Computed values

fluorite CdF2 (111) surface (Fm-3m), film 15.9 angstroms in thickness
functional: GGA-PBE
mean nearest-neighbour distance: 2.379 Å
film thickness (nucleus to nucleus): 14.33 Å
minimum distance between any two atoms: 2.378 Å

Nb4Se5S3, sheet
functional: rSCAN
remark: doubtful: it includes the strain energy of another functional's geometry
mixing enthalpy ΔH_mix with respect to NbS2 and NbSe2 in the same 2D structure: -9.587 meV per atom

Ga3AlAs3Sb (Cm), (010) surface, 4.1 Å film
functional: vdW-DF
E_vac − E_VBM: 5.1 eV

ordered Ge0.4Si0.6 (C2/m), bismuth dopant on a germanium site (Bi_Ge) (next to 4 Ge), 1 in every 12 substituted
functional: GGA-PBE
substitution energy: 1.5 eV

Si2CO6 (C2), nitrogen dopant on a carbon site (N_C), 1 in every 6 substituted
functional: GGA-PBE
net spin magnetisation per cell: 1 Bohr magnetons
maximum site-projected spin moment: 0.203 Bohr magnetons

L12 Pd3Sn (111) surface, film 11.5 angstroms in thickness
functional: r2SCAN meta-GGA
electron work function: 4.7 eV

diamond-cubic Ge (Fd-3m), (111) surface, 13.1 Å film, hydrogen-capped
functional: GGA-PBEsol
electron affinity: 4.1 eV

Ni2Cu3, (001)-oriented slab, slab thickness ca. 12 Å, Miller indices {110} in the underlying cubic lattice, Au substitution at the outermost Cu positions
functional: GGA-PBE
theoretical band gap: 0.0 eV

TiSi2, (001)-oriented slab, thickness ≈ 9 Å, Ta substituted for the outermost Ti
functional: GGA-PBE
density of states within about 0.2 eV of the Fermi energy: 0.705 states/eV per atom

Ni3Si (Pm-3m), (111) surface, 4.0 Å film
functional: GGA-PBEsol
electron work function: 5.0 eV

NbWS3Se (P3m1), antimony dopant on a tungsten site (Sb_W), 1 in every 4 substituted
functional: rev-vdW-DF2
remark: doubtful
density of states within about 0.4 eV of the Fermi energy: 0.509 states/eV per atom

ordered Hf0.5Ti0.5Te2 (P-3m1), neutral tellurium vacancy (V_Te) (next to 3 Hf), periodic cell with 24 atoms
functional: PBE+D3(BJ)
average displacement of first-nearest-neighbor atoms away from the defect site: -0.044 Å
largest displacement of a host atom: 0.084 Å

Cd12S9Te2Se (P31m)
functional: GGA-PBEsol
volume: 27 A^3/atom

MgCdZnO3 (P3m1), lithium dopant on a zinc site (Li_Zn), 1 in every 4 substituted
functional: PBE+U+D3(BJ)
remark: doubtful: the run may have ended in a false, metastable or unconverged electronic or spin state
theoretical largest spacing between adjacent energy levels near the Fermi level: 1.341 eV

WGe2 (110) surface (I4/mmm), film 11.7 angstroms in thickness
functional: GGA-PBEsol
mean nearest-neighbour distance: 2.586 Å
film thickness (nucleus to nucleus): 9.593 Å
minimum distance between any two atoms: 2.535 Å

HfTiGa2As2 (C2)
functional: GGA-PBEsol
volume: 16 A^3/atom

2H-AlP (10-10) surface, film 13.4 angstroms in thickness
functional: GGA-PBEsol
surface energy per unit area: 0.9 J/m^2

Au (001) surface (I4/mmm), film 8.6 angstroms in thickness
functional: EAM (force field)
surface energy per unit area: 1.6 J/m^2
observed: Au (Fm-3m): mean surface energy 1.4 J/m² (solid-vapor)

NiCuSe2S2 (P2/m), (110) surface, 11.6 Å film
functional: GGA-PBEsol
electron work function: 5.0 eV

YNbO4 (001) surface (P2/c), film 10.5 angstroms in thickness
functional: GGA-PBEsol
E_vac − E_VBM: 7.2 eV

Ge3C (11-20) surface (P-6m2), film 3.6 angstroms in thickness
functional: r2SCAN meta-GGA
density of states within about 0.2 eV of the Fermi energy: 0.280 states/eV per atom

C14 Laves phase TaCo2, ruthenium dopant on a cobalt site (Ru_Co) (site 2 of 2), 1 in every 24 substituted
functional: GGA-PBE
a: 4.766 Å
c: 7.799 Å
mean distance between the dopant and its 6 nearest neighbours: 2.450 Å
change in average atomic volume: 0.765 %

PtPdGe2 (100) surface (Pmn21), film 7.3 angstroms in thickness
functional: GGA-PBEsol
electron work function: 4.7 eV

AlBN2 (P-4m2)
functional: r2SCAN+D3(BJ)
volume: 8 A^3/atom

Zn2Cd2Se3Te (P3m1)
functional: GGA-PBEsol
a: 4.204 Å
c: 13.85 Å

Li2CuO2 (Immm), neutral Cu vacancy, 25-atom cell, from the pure elements
functional: GGA-PBEsol
remark: doubtful
defect formation enthalpy ΔH_f: 1.2 eV

Ag2AlGaTe4 (I-4), neutral native aluminum interstitial (Al_i), 32-atom simulation cell, with respect to the elemental phases
functional: r2SCAN meta-GGA
defect formation enthalpy ΔH_f: 2.1 eV

ZrMoSe4 (P-6m2), antimony dopant on a selenium site (Sb_Se) (next to 3 Zr), 1 in every 16 substituted
functional: r2SCAN+SOC
density of states within about 0.4 eV of the Fermi energy: 0.286 states/eV per atom

HfSnS4 (110) surface (Imma), film 5.1 angstroms in thickness
functional: PBE0@PBE
E_vac − E_VBM: 7.0 eV

ZrSiS (P4/nmm)
functional: GGA-PBEsol
volume: 17 A^3/atom
observed: volume 16.95 Å³/atom (diffraction)

TiWTe8 (100) surface (P422), film 12.9 angstroms in thickness
functional: GGA-PBEsol
mean nearest-neighbour distance: 2.818 Å
film thickness (nucleus to nucleus): 10.65 Å
minimum distance between any two atoms: 2.798 Å

CsRb3Cl4 (Im-3m)
functional: GGA-PBEsol
effective mass of electrons: 0.36 m_e